Simulation summary

DFT-r2SCAN predicts that AlBiO3 (C2/m) (+1% biaxial strain in the (001) plane) has an a of 9.759 Å, a lattice parameter b of 3.908 Å, a c of 6.513 Å, a crystal density of 7.684 g/cm³, a mean NN distance of 1.935 Å and a distance from aluminum to the closest atom in its first coordination shell of 1.870 Å. Experimentally, unstrained AlBiO3 (perovskite, R3c) has a density of 8.201 g/cm³ (from unit-cell volume).
rev-vdW-DF2 predicts that Pt2Re2Se5Te3 (P3m1) has an a of 3.555 Å, a c of 24.75 Å, a crystal density of 9.444 g/cm³ and a mean NN distance of 2.609 Å.
DFT-PBEsol predicts that In3 Mn1 Ni2 (P4/mmm, #123) (at 4.5 GPa) has an a of 3.026 Å, a c of 9.800 Å, a crystal density of 9.566 g/cm³, a mean NN distance of 2.673 Å, a distance from indium to the closest atom in its first coordination shell of 2.652 Å and a largest In–ligand distance in the first coordination shell of 3.146 Å.
DFT-r2SCAN gives La2 Mg1 Nb1 O6 (R-3, #148) an a of 5.749 Å, a c of 13.29 Å, a crystal density of 6.433 g/cm³ and a mean NN distance of 2.113 Å.
DFT-r2SCAN predicts that F1 N5 Y6 (C2/m, #12) (+2% biaxial strain in the (001) plane) has an a of 6.127 Å, a lattice parameter b of 10.61 Å, a c of 5.955 Å, a crystal density of 5.694 g/cm³, a mean NN distance of 2.384 Å and a distance from nitrogen to the closest atom in its first coordination shell of 2.330 Å.
DFT-r2SCAN gives Pd10 S7 Se1 (P1, #1) (-2% uniaxial strain along [010]) an a of 4.551 Å, a lattice parameter b of 6.363 Å, a c of 10.82 Å, a crystal density of 7.412 g/cm³, a mean NN distance of 2.345 Å and a distance from palladium to the closest atom in its first coordination shell of 2.329 Å.
HSE06+D3 predicts that C14H8O2 (P2_1/c, #14) has an a of 7.710 Å, a lattice parameter b of 3.994 Å, a c of 15.64 Å, a crystal density of 1.471 g/cm³, a mean NN distance of 1.157 Å and a conventional-cell β of 102.6 deg.
DFT-PBEsol gives Fe1 Mn7 (Fm-3m, #225) an a of 6.903 Å, a crystal density of 8.891 g/cm³ and a mean NN distance of 2.441 Å.
DFT-r2SCAN gives TiPdAu (I4mm) (-2% uniaxial strain along [110]) an a of 3.324 Å, a c of 8.613 Å, a crystal density of 12.26 g/cm³, a mean NN distance of 2.693 Å, a distance from palladium to the closest atom in its first coordination shell of 2.669 Å and a largest Pd–ligand distance in the first coordination shell of 2.997 Å.
r2SCAN+D3(BJ) gives C5H5NO3S (P2_1/c, #14) (at 6 GPa) an a of 4.814 Å, a lattice parameter b of 14.18 Å, a c of 7.534 Å, a crystal density of 2.202 g/cm³, a mean NN distance of 1.191 Å and a distance from carbon to the closest atom in its first coordination shell of 1.070 Å. Experimentally, C5H5NO3S (P21/c) has a = 5.428 Å (single crystal, 298 K, single-crystal X-ray diffraction, on the paper's own axes).
DFT-r2SCAN gives chalcopyrite copper indium disulfide (I-42d, #122) an a of 5.521 Å, a c of 11.13 Å, a crystal density of 4.748 g/cm³ and a mean NN distance of 2.356 Å. Experiment gives it a = 5.527, c = 11.149 Å (powder X-ray diffraction) and a density of 4.75 g/cm³ (chalcopyrite).
DFT-r2SCAN gives CaPb2Te3 (Immm) (+1% uniaxial strain along [010]) an a of 4.587 Å, a lattice parameter b of 6.558 Å, a c of 13.80 Å, a crystal density of 6.697 g/cm³, a mean NN distance of 3.231 Å and a distance from calcium to the closest atom in its first coordination shell of 3.210 Å.
DFT-r2SCAN predicts that wurtzite-stannite Ag2HgSnSe4 has an a of 8.474 Å, a lattice parameter b of 7.499 Å, a c of 7.103 Å, a crystal density of 6.261 g/cm³, a mean NN distance of 2.589 Å and a distance from silver to the closest atom in its first coordination shell of 2.625 Å. When it is measured, a = 8.461, b = 7.34, c = 6.99 Å (diffraction, on the paper's own axes) and the density is 6.523 g/cm³ (orthorhombic, calculated from X-ray data).
DFT-r2SCAN predicts that NaAuTe2 (C2/m) (+1% biaxial strain in the (001) plane) has an a of 10.16 Å, a lattice parameter b of 4.130 Å, a crystal density of 6.170 g/cm³, a mean NN distance of 2.834 Å, a distance from gold to the closest atom in its first coordination shell of 2.694 Å and a largest Au–ligand distance in the first coordination shell of 2.694 Å.
DFT-r2SCAN gives Ge4 S2 Sn1 Te3 (I4mm, #107) an a of 4.170 Å, a c of 30.14 Å, a crystal density of 5.426 g/cm³ and a mean NN distance of 2.653 Å.
rVV10 gives C28H20F4N6 (P2_1/m, #11) (at 3 GPa) an a of 6.155 Å, a lattice parameter b of 22.75 Å, a c of 7.882 Å, a crystal density of 1.693 g/cm³, a mean NN distance of 1.194 Å and a volume strain εV of -12.86 %. When C28H20F4N6 (P21/m) is measured, a = 6.585, b = 22.91, c = 8.31 Å (single crystal, 100 K, synchrotron single-crystal X-ray diffraction, on the paper's own axes).
HSE06+D3 gives Al1 Br1 I2 (P-1, #2) (at 2 GPa) an a of 6.771 Å, a lattice parameter b of 7.135 Å, a c of 7.535 Å, a crystal density of 4.354 g/cm³, a mean NN distance of 2.387 Å and a distance from bromine to the closest atom in its first coordination shell of 2.247 Å.
DFT-r2SCAN predicts that Sc4PtNi2Al (R-3m) (-1.5% biaxial strain in the (0001) plane) has an a of 4.504 Å, a c of 23.15 Å, a crystal density of 6.362 g/cm³, a mean NN distance of 2.719 Å, a distance from scandium to the closest atom in its first coordination shell of 2.661 Å and a largest Sc–ligand distance in the first coordination shell of 3.215 Å.
r2SCAN+D3(BJ) predicts that C26H18Se2 (P-1) (at 2 GPa) has an a of 9.636 Å, a lattice parameter b of 9.990 Å, a c of 10.37 Å, a crystal density of 1.910 g/cm³, a mean NN distance of 1.170 Å and a distance from selenium to the closest atom in its first coordination shell of 1.906 Å. In experiments on C26H18Se2 (P-1), a = 10.598, b = 11.575, c = 9.947 Å (single crystal, 292.2 K, single-crystal X-ray diffraction, on the paper's own axes).
DFT-r2SCAN predicts that In1 Pd5 (Cmmm, #65) has an a of 3.958 Å, a lattice parameter b of 11.78 Å, a c of 4.030 Å, a crystal density of 11.43 g/cm³, a mean NN distance of 2.778 Å and a distance from palladium to the closest atom in its first coordination shell of 2.766 Å.
DFT-HSE06 predicts that Al4 As8 Ga3 In1 (C2, #5) (at 1.5 GPa) has an a of 11.38 Å, a lattice parameter b of 11.39 Å, a c of 8.048 Å, a crystal density of 4.640 g/cm³, a mean NN distance of 2.451 Å and a distance from gallium to the closest atom in its first coordination shell of 2.439 Å.
DFT-r2SCAN gives Br1 Co1 La1 Nb2 O7 (P4/mmm, #123) an a of 3.888 Å, a c of 11.83 Å, a crystal density of 5.347 g/cm³, a mean NN distance of 2.054 Å, a distance from bromine to the closest atom in its first coordination shell of 2.749 Å and a largest Br–ligand distance in the first coordination shell of 2.749 Å.
DFT-r2SCAN predicts that LiScTaCoCu2Al3 (Pm) (-1.6% biaxial strain in the (001) plane) has an a of 6.137 Å, a lattice parameter b of 3.777 Å, a c of 6.403 Å, a crystal density of 6.236 g/cm³, a mean NN distance of 2.463 Å and a distance from lithium to the closest atom in its first coordination shell of 2.569 Å.
DFT-PBEsol predicts that F4 Rb2 V1 (I4/mmm, #139) (spins parallel) has an a of 4.146 Å, a c of 13.71 Å, a crystal density of 4.196 g/cm³ and a mean NN distance of 2.274 Å.